{"formula": "NaAgO", "sg": "I4/mmm", "xc": "DFT-r2SCAN", "density [g/cm³]": 4.79, "energy above competing phases [meV/atom]": -39, "cohesive energy [eV/atom]": 3.17}
{"formula": "Ba2O5S", "sg": "C2/m, #12", "xc": "the study of doping limits (r2SCAN, against HSE06's band edges)", "p-type doping limit above the valence-band top [eV]": 0.99}
{"formula": "MnAl2O4 spinel", "sg": "Fd-3m", "case": "neutral Al vacancy, Al-rich", "xc": "DFT-r2SCAN", "defect formation energy [eV]": 7.8}
{"formula": "(101)-oriented TlRb4SbCl12 surface", "sg": "P4/mmm, #123", "xc": "HSE06, as a correction to r2SCAN+rVV10", "ionisation energy by HSE06 [eV]": 6.98, "electron affinity by HSE06 [eV]": 5.18}
{"formula": "(201)-oriented AlCu4Ce surface", "sg": "Cmmm, #65", "xc": "DFT-PBEsol", "work function [eV]": 3.7}
{"formula": "Sr2As", "sg": "I4/mmm", "xc": "DFT-r2SCAN", "volume [Å³/atom]": 33}
{"formula": "InBi3S6", "sg": "P21/m, #11", "case": "spin-restricted", "xc": "r2SCAN+rVV10", "density [g/cm³]": 6.12, "cohesive energy [eV/atom]": 3.37}
{"formula": "AlS (aluminum monosulfide)", "sg": "R3m, #160", "case": "interstitial Mn atom (Mn_i)", "xc": "r2SCAN+rVV10, against HSE06's band edges", "defect's donor level, below the conduction-band bottom [eV]": 0.76, "defect's acceptor level, above the valence-band top [eV]": 1.80, "defect's deepest level, from the nearer band edge [eV]": 0.76}
{"formula": "Hg2GeTe4", "sg": "I-4, #82", "xc": "G0W0 with spin-orbit coupling", "computed band gap [eV]": 0.6, "measured": "band gap 0.4 eV (polycrystal, Goldsmid-Sharp estimate from the measured Seebeck maximum)"}
{"formula": "(001)-oriented In3Cu3O8 surface", "sg": "P21/c, #14", "xc": "DFT-r2SCAN", "ionization energy [eV]": 5.8}
{"formula": "(041)-oriented Cu5Ge2 surface", "sg": "Cmcm, #63", "xc": "DFT-r2SCAN", "surface energy [J/m2]": 1.0}
{"formula": "BiPdSe", "sg": "P213", "case": "(100) surface", "xc": "RPBE", "adsorption energy of CO by RPBE [eV]": -0.38, "adsorption energy of COOH by RPBE [eV]": 0.03, "adsorption energy of CO less that of COOH by RPBE [eV]": -0.41}
{"formula": "NiTeO3 (nickel tellurite)", "sg": "Pnma, #62", "xc": "r2SCAN+U+rVV10", "energy of formation [eV/atom]": -1.2}
{"formula": "BaPtSi3", "sg": "I4mm", "case": "(110) surface", "xc": "DFT-r2SCAN", "work function [eV]": 3.4}
{"formula": "(01-18)-oriented Nb3ZrC4 surface", "sg": "R-3m, #166", "xc": "RPBE", "remark": "on (01−18), O next to Zr, H to C", "energy of H2O's fragments side by side in RPBE [eV]": -0.63}
{"formula": "Ga5As3Te3", "sg": "Cm", "case": "(110) surface", "xc": "DFT-r2SCAN", "remark": "may be polar", "surface energy [J/m2]": 0.6}
{"formula": "(40-1)-oriented Be2Hf3B4 surface", "sg": "C2/m, #12", "xc": "DFT-r2SCAN", "surface energy [J/m2]": 2.9}
{"formula": "VB (vanadium monoboride)", "sg": "Fm-3m, #225", "xc": "DFT-r2SCAN", "energy of formation [eV/atom]": -0.5, "measured": "VB (Cmcm): formation enthalpy -138.49 kJ/mol (298 K)"}
{"formula": "(111)-oriented La3Si2O surface", "sg": "C2/c, #15", "xc": "r2SCAN+rVV10", "surface energy [J/m2]": 0.9}
{"formula": "MgHgTe2", "sg": "R3m", "xc": "HSEsol", "energy of formation [eV/atom]": -0.6}
{"formula": "CrCa7Si8Te8O48", "sg": "C2, #5", "xc": "r2SCANh", "density [g/cm³]": 4.67, "energy above competing phases [meV/atom]": 51}
{"formula": "ZrO2", "sg": "Pca21", "xc": "DFT-r2SCAN", "volume [Å³/atom]": 11, "measured": "volume 11.28 Å³/atom (diffraction)"}
{"formula": "Y3Ni19B10", "sg": "C2/m", "xc": "DFT-r2SCAN", "shear modulus [GPa]": 87, "Young's modulus [GPa]": 231}
{"formula": "Ge3Te2S", "sg": "P3m1, #156", "xc": "r2SCAN+rVV10", "shear modulus [GPa]": 24, "Young's modulus [GPa]": 59}